DFT results

At the HSE06+D3 level, tetragonal perovskite barium metatitanate shows a volume of 12.4 Å³/atom. As measured, it has a volume of 12.86 Å³/atom (diffraction).
At the revPBE level, Na₂OSb₂Ti₂ (I4/mmm) shows a Ti spin magnetic moment m_s of 0.39 μB.
According to r²SCAN+D3, fcc strontium has a length of lattice vector a of 6.072 angstrom. Experiment gives it a = 6.09 Å (fcc, 293 K).
According to r²SCAN+D4, GaY (Cmcm) has a volume of 23.7 Å³/atom. In experiments on it, the volume is 23.79 Å³/atom (diffraction).
At the BEEF-vdW level, Hg₂Pt (P4/mmm) shows a length of lattice vector a of 4.893 angstrom and a unit cell dimension c of 3.021 angstrom. Experimentally, it has a = 4.675, c = 2.918 Å (Hg2Pt type, tetragonal).
At the DFT-PBE level, B2 caesium auride shows a length of lattice vector a of 4.373 angstrom. Measurements on it find a = 4.262 Å (CsCl type).
At the BEEF-vdW, with its ensemble's spread level, tolbachite (CuCl2) (C2/m) shows an enthalpy of formation of -0.64 eV atom⁻¹. Experimentally, it has a formation enthalpy of -220.1 kJ/mol (298 K).
At the rVV10 level, EuGeK₂Se₅ (P2₁/c) shows a volume of 29.5 Å³/atom. Experiment gives EuGeK2Se5 (P21/c) a volume of 29.22 Å³/atom (167 K, diffraction).
According to B3LYP, SmAlO3 (Pnma) (remark: 4f levels left out) has a calculated band-gap energy of 6.80 eV.
According to BEEF-vdW, cesium triiodogermanate (R3m) has a volume of 48.6 Å³/atom. Measurements on CsGeI3 (R3m) find a volume of 42.79 Å³/atom (293 K, diffraction).
At the DFT-r2SCAN level, L12 NbRh₃ shows a volume of 14.5 Å³/atom. In the lab, it shows a volume of 14.34 Å³/atom (diffraction).
According to PBE+D3, chalcopyrite ZnSnP2 (I-42d) (remark: without LO-TO splitting) has a top zone-centre optical mode of 354 1/cm.
According to optB88-vdW, chromium(III) oxide chloride (Pmmn) has a B_0 of 46 GPa. In the lab, it shows a bulk modulus of 29 GPa (orthorhombic FeOCl-type layered ambient phase, single crystal, single-crystal x-ray diffraction in diamond anvil cell).
According to r²SCANh, Cd₄I₃P₂ (Pbca) has a volume of 29.4 Å³/atom. When it is measured, the volume is 28.83 Å³/atom (diffraction).
At the BEEF-vdW, with its ensemble's spread level, Na3AlF6 (P21/c) shows an enthalpy of formation of -3.26 eV atom⁻¹. Experiment gives it a formation enthalpy of -3301.2 kJ/mol.
At the PBE0 level, gahnite (zinc aluminate) (remark: the highest of several) shows a zone-centre longitudinal optic mode frequency of 838 1/cm.
According to G₀W₀@r²SCAN, plus r²SCAN's shift by spin-orbit coupling, B₈Cd₁₂Ge₁₇O₅₈ (P4̄) (geometry: r2SCAN) has a calculated minimum direct band gap of 4.71 eV.
According to PBE0, spinel magnesium chromite has an enthalpy of formation of -2.56 eV atom⁻¹. Measurements on it find a formation enthalpy of -1786.1 kJ/mol (298 K).
At the HSE06+D3 level, Sc2Co (I4/mcm) shows an enthalpy of formation of -0.10 eV atom⁻¹. As measured, Sc2Co (I4/mcm) has a formation enthalpy of -80.2 kJ/mol (give or take 0.02, by direct synthesis calorimetry).
At the HSEsol level, 2H-tungsten(IV) selenide (remark: the highest of several in any direction) shows a zone-centre longitudinal optic mode frequency of 324 1/cm.
At the optB86b-vdW level, CuInTe2 (I-42d) shows a longitudinal acoustic velocity (v_L) of 3.48 km s⁻¹, a shear-wave speed of 1.78 km s⁻¹ and a characteristic Debye temperature Θ of 188 K. Experiment gives CuInTe2 (I-42d) a longitudinal speed of sound of 3.516 km/s (polycrystal, 295 K, ultrasonic pulse-echo), a transverse speed of sound of 1.853 km/s (polycrystal, 295 K, ultrasonic pulse-echo) and a Debye temperature of 195 K (calorimetric, specific heat).
According to rev-vdW-DF2, Ba₃Er₂P₄S₁₆ (Pbcn) has an enthalpy of formation of -1.25 eV atom⁻¹.
According to r²SCAN0, ZnSO4·7H2O (P212121) has an enthalpy of formation of -1.21 eV atom⁻¹. In experiments on ZnSO4·7H2O (P212121), the formation enthalpy is -3078.5 kJ/mol for ZnSO4(H2O)7, or -1.1817 eV/atom (goslarite, 298 K).
According to revPBE+D3, antimony arsenide (R3m) has a volume of 24.2 Å³/atom. Experiment gives SbAs (R-3m) a volume of 25.35 Å³/atom (diffraction).